DFT results

Q: What does r²SCAN+rVV10 give for ordered Ga0.5Al0.5GeSi2Te (R-3m, rhombohedral)?
A: The atomic volume is 24.5 Å3/atom.

Q: What does DFT-r2SCAN give for Cd2PI (P212121, orthorhombic)?
A: The atomic volume is 33.4 Å3/atom.

Measurements on AlTaO4 (C2/m) find a volume of 11.73 Å³/atom (diffraction).
Task: estimate the DFT-r2SCAN result for the aluminum tantalum oxide AlTaO4 (I41md, tetragonal).
Answer: atomic volume 10.3 Å3/atom

Q: What does r²SCAN+rVV10 give for Ge2As2Te5 (Cm, monoclinic)?
A: The atomic volume is 27.6 Å3/atom.

Experiment gives Fe3O4 (Fd-3m) a volume of 10.57 Å³/atom (diffraction).
Task: estimate the r²SCAN+U result for the iron oxide Fe3O4 (P41, tetragonal).
Answer: atomic volume 10.7 Å3/atom

Q: What does DFT-r2SCAN give for NaYMg2Cd4Te8 (P-3m1)?
A: The atomic volume is 34.2 Å3/atom.

Task: estimate the DFT-r2SCAN result for Ni2Sc8N8H (C2/m, monoclinic).
Answer: atomic volume 11.0 Å3/atom

Task: estimate the DFT-r2SCAN result for NaLiCaMgP2 (P3m1, trigonal).
Answer: atomic volume 19.2 Å3/atom